hybrid DFT (HSE06) predicts that L12 Pd3Ag (-0.75% biaxial strain in the (001) plane) has a calculated energy band gap of 0.00 eV.
DFT-LDA predicts that gallium(II) selenide (GaSe) [No. 12] has an average volume per atom of 23.3 Å^3/atom. As measured, GaSe (P63/mmc) has a volume of 24.13 Å³/atom (diffraction).